Computed values

Compound  Space group  System  Method  Remark  Ionisation energy [eV]  observed
ordered Ga$_{0.5}$Al$_{0.5}$P  P3m1  (11-20) face, 7.7 Å thick film  r2SCAN  -  5.9  -
B2NP  P3m1  (11-20) surface, 8.7 Å film  r2SCAN  -  4.9  -
MgSiN$_{2}$  P3m1  (11-20) face, 9.3 Å thick film  HSE06@PBE  -  5.6  -
gallium aluminum antimonide (GaAl$_{2}$Sb$_{3}$)  P3m1  (11-20) face, 6.5 Å thick film  WC  -  4.7  -
TiO$_{2}$(B)  C2/m  (110) face, 3.6 Å thick film  PBEsol  -  7.5  TiO2 (P42/mnm): ionisation energy = 8.2 eV ((110) face)
Al$_{3}$PAs$_{2}$  P3m1  (11-20) face, 4.0 Å thick film  optB88-vdW  -  6.1  -
CdI2-type H$_{2}$ZnO$_{2}$  -  two-dimensional (2D) nanosheet, 3-layer  PBE+D3(BJ)  -  3.9  -
ordered In$_{0.5}$Ga$_{0.5}$S  R3m  two-dimensional (2D) nanosheet, 1 layer thick  PBE+D3  doubtful  6.2  -
Ga$_{3}$PSb$_{2}$  Imm2  (100) face, 8.3 Å thick film  HSE06@PBE  -  5.1  -
monoclinic ordered In0.25Ga0.25Al0.5Sb(010) surface  #8  slab thickness = 4.4 Å  revPBE+D3  -  4.7  -
SnGeO4  Cmmm  (010) surface, 9.8 Å film  PBE0@PBE  -  8.9  -
PbCdSSe  R3m  (11-20) surface, 4.2 Å film  PBE  -  5.2  -
BP  P63/mmc  sheet, 2 layers  rev-vdW-DF2  -  5.3  -
rutile GeO$_{2}$  -  (100) face, 4.4 Å thick film  LDA  -  8.9  -
scheelite-type NaO4I  I41/a  (001) surface, 5.9 Å film  PBEsol  -  8.2  -
beta-V2O5  P21/m  sheet, 2 layers  optB88-vdW  -  9.1  -